DFT results

| crystal | case | method | calculated max. energy gap near E_F [eV] | calculated energy gap between occupied and unoccupied states [eV] | experiment |
|---|---|---|---|---|---|
| orthorhombic CdP2 | In on the Cd site, 1/8 substitution | r2SCAN meta-GGA | 1.518 | 0.000 | undoped CdP2 (P43212): band gap 2.06 eV (single crystal, 300 K) |